[MACE-MPA-0+D3(BJ) (machine-learned potential)] perovskite GaO3Y: minimum optical phonon frequency ω_min at the Γ point (imaginary modes negative) = 107.9 cm-1
[r²SCAN+SOC] (100)-oriented NbRu3 surface (space group I4/mmm), t_film = 5.8 Å: average DOS within approximately ±0.2 eV of the Fermi level = 1.303 states/eV per atom
[SG4] Cu2GeSe3 (space group Cm): average DOS within approximately ±0.4 eV of the Fermi level = 0.196 states/eV per atom
[HSE06+D3(BJ)] Ga4Se3Te (space group Pmn2_1), Ge_Ga (site 3 of 4), substituted fraction x = 1/16 (remark: doubtful): total spin moment ms of the cell = 0.000 μB, maximum spin magnetic moment on a single atom = 0.000 μB
[DFT-PBEsol] La8S3Sb5 (space group R-3m): volume per atom = 30.1 Å3/atom
[DFT-HSE06] Hf2Mg3N6Ta (space group C2/m): average DOS within approximately ±0.4 eV of the Fermi level = 0.132 states/eV per atom
[MACE-MPA-0 (machine-learned potential)] BaSrCo4P8 (space group P4/mmm): B0 = 94 GPa
[DFT-r2SCAN] AsBiSe3 (space group R3m): conduction-band effective mass = 0.21 m0
[DFT-HSE06] MgPt2Y (space group Fm-3m), v_Pt^{×}, 32-atom supercell: average DOS within approximately ±0.4 eV of the Fermi level = 0.367 states/eV per atom
[DFT-HSE06] AsCa2K2P (space group P4mm), S_As, substituted fraction x = 1/4 (remark: doubtful: it includes the strain energy of another functional's geometry): energy of substitution = -0.35 eV
[AM05] (11-20)-oriented AuCaP surface (space group P6_3/mmc), t_film = 8.5 Å: CBM depth below vacuum = 2.78 eV
[DFT-HSE06] O3SiSr (space group Pna2_1), Sb_Si, substituted fraction x = 1/8: energy of substitution = 6.84 eV
[PET-OMAD-S (machine-learned potential)] SeSn4Te3 (space group P2/c), Sn_Se^{×}, supercell size: 32 atoms, reference: pure elements: E_f = 1.24 eV
[HSEsol] CHf3Sb (space group Cmcm), Cl_C, substituted fraction x = 1/6: average DOS within approximately ±0.4 eV of the Fermi level = 0.306 states/eV per atom
[BEEF-vdW] Bi2Cs5Cu (space group R-3m): E_f = -0.33 eV per atom
[DD-r²SCANH] zircon (O4SiZr), substitutional vanadium on the Si site, substituted fraction x = 1/8 (remark: doubtful): calculated largest energy gap near the Fermi level = 3.999 eV [lab value: undoped O4SiZr (I41/amd): band gap 7.1 eV (estimate from synchrotron-excited luminescence spectra)]
[rVV10] Hf3S4Se6Zr2 (space group Cm): B0 = 36 GPa
[r²SCANh] stannite Cu2GeS4Zn (space group I-42m), substitutional vanadium on the Zn site, substituted fraction x = 1/4 (remark: doubtful: the moment doesn't fit the electron count, so bands are partly filled on this k-mesh): calculated largest energy gap near the Fermi level = 0.436 eV, calculated E_LUMO − E_HOMO = 0.000 eV, total spin moment ms of the cell = 1.25 μB, maximum spin magnetic moment on a single atom = 1.613 μB [lab value: undoped Cu2GeS4Zn (stannite, I-42m): band gap 2.25 eV (300 K, direct)]
[DFT-r2SCAN] (111)-oriented L12 Al3Tm surface, t_film = 7.2 Å (remark: doubtful: the cell isn't fully relaxed): average DOS within approximately ±0.2 eV of the Fermi level = 1.716 states/eV per atom, spin polarization around the Fermi energy = -60.86 %, maximum spin magnetic moment on a single atom = 1.672 μB
[DFT-r2SCAN] Hg3SSe2 (space group Cm), Zn_Hg (next to 1 S and 3 Se), substituted fraction x = 1/18: unit-cell parameter a = 7.418 angstrom, b-axis length = 12.86 angstrom, lattice parameter c = 7.031 angstrom, mean distance between the dopant and its 4 nearest neighbours = 2.454 angstrom, relative change in volume per atom = -1.476 %
[DFT-PBEsol] monoclinic Ba2BiO6Ta, Ni_Bi, substituted fraction x = 1/4 (remark: doubtful: the moment doesn't fit the electron count, so bands are partly filled on this k-mesh): calculated largest energy gap near the Fermi level = 1.238 eV, calculated E_LUMO − E_HOMO = 0.000 eV [lab value: Ba2BiO6Ta (R-3): band gap 3.2 eV (film, 40 nm, optical absorption)]
[LAK] Pd5SbSc (space group P4/mmm), Sc_Sb^{×}, 28-atom supercell: average DOS within approximately ±0.4 eV of the Fermi level = 0.251 states/eV per atom
[DFT-r2SCAN] (11-20)-oriented F6GeTl2 surface (space group P-3m1), t_film = 5.8 Å: calculated band-gap energy = 5.32 eV
[DFT-r2SCAN] TaMo2C (space group P63/mmc), (11-20) surface, 6.0 Å film: ⟨dNN⟩ = 2.202 angstrom, z_max − z_min of the slab's atomic positions = 4.811 angstrom
[DFT-HSE06] (010)-oriented Ga3InPSb3 surface (space group P1), t_film = 8.5 Å: CBM depth below vacuum = 3.71 eV
[WC] (110)-oriented NaO surface (space group Cmce), t_film = 10.7 Å: valence band maximum below the vacuum level = 3.11 eV
[DFT-HSE06] (100)-oriented CdPb4S3Se2 surface (space group I4mm), t_film = 8.4 Å: calculated direct band gap = 1.868 eV
[DFT-r2SCAN] (100)-oriented Co3Pd2Pt surface (space group C2/m), t_film = 21.9 Å: average DOS within approximately ±0.2 eV of the Fermi level = 0.883 states/eV per atom, spin polarization around the Fermi energy = -70.50 %, maximum spin magnetic moment on a single atom = 2.201 μB
[DFT-PBEsol] PtV7 (space group I4/mmm), Nb_V (next to 4 Pt and 10 V), substituted fraction x = 1/28: average DOS within approximately ±0.4 eV of the Fermi level = 0.891 states/eV per atom
[r²SCAN+D3(BJ)] 4Hb-Se2Ta, Au_Ta (site 2 of 2), substituted fraction x = 1/12: unit-cell parameter a = 3.487 angstrom, lattice parameter c = 25.19 angstrom, mean distance between the dopant and its 6 nearest neighbours = 2.755 angstrom, relative change in volume per atom = 1.273 %
[r²SCAN+D3(BJ)] LaO4V (space group I4_1/a), Va_La^{×}, 48-atom supercell: total spin moment ms of the cell = 3 μB, maximum spin magnetic moment on a single atom = 0.559 μB
[MS0] (110)-oriented In2SSn surface (space group I-42d), t_film = 8.8 Å (remark: doubtful: it includes the strain energy of another functional's geometry): γ_surf = 0.39 J/m2